Calculated properties

With DFT (PBEsol), we obtain for ScB4As5 [I-4] a formation energy of 0.1 eV/atom.

With DFT (PBEsol), we obtain for BaLa2O4 [Cmcm, #63] (-0.75% uniaxial strain along [100]) a hole mass (harmonic mean over directions) of 1.723 m_e, an energy relative to the unstrained cell of 0.549 meV/atom and a uniaxial stress, positive in tension of -1.199 GPa.

With DFT (r2SCAN), we obtain for BaCa3O4 [Cmmm, #65] a formation energy of -3.0 eV/atom.

With BEEF-vdW, we obtain for NbSn4S8Se2 [P3m1, #156] (+1.5% shear strain between [11-20] and [0001]) a density of states within about 0.4 eV of the Fermi level of 0.168 states/eV per atom.

Calculations on calcite-type FeBO3 [R-3c] with DFT (r2SCAN) yield a lattice constant a of 4.624 Å, a lattice constant c of 14.45 Å, a density of 4.269 g/cm³ and a mean distance to the nearest neighbour of 1.509 Å. In experiments on it, a = 4.626, c = 14.493 Å (rhombohedral calcite structure, single crystal) and the density is 4.28 g/cm³ (trigonal, 298 K, X-ray density).

With hybrid DFT (HSE06), we obtain for Co3N [P6_322, #182] (-1.5% biaxial strain in the (11-20) plane) a calculated band gap of 0.0 eV.

Calculations on YAgSe2 [P-421m] with DFT-LDA (remark: doubtful: it includes the strain energy of another functional's geometry) yield a formation energy of -1.2 eV/atom.

Calculations on MgIrSn2 [Cmcm, #63] with DFT (r2SCAN) yield a density of 9.236 g/cm³, a mean distance to the nearest neighbour of 2.752 Å, a lattice constant a of 4.076 Å, a lattice constant b of 9.849 Å, a lattice constant c of 8.132 Å and a mean distance from the Mg site to its 13 nearest neighbours of 3.201 Å.